When GaAlBP3 (space group P3m1) is calculated with DFT (PBEsol), the V/N is 17.3 A^3/atom.
When SrPd (space group Cmcm) is calculated with DFT (PBEsol), the V/N is 26.2 A^3/atom.
When zinc selenide ((001) plane strained biaxially by +0.75%) is calculated with DFT (PBEsol), the V/N is 22.4 A^3/atom. In the lab, unstrained ZnSe (F-43m) shows a volume of 22.76 Å³/atom (diffraction).
We ran DFT (PBEsol) on ordered Cd0.5Hg0.5S (space group P3m1, No. 156) and found that its V/N is 25.2 A^3/atom.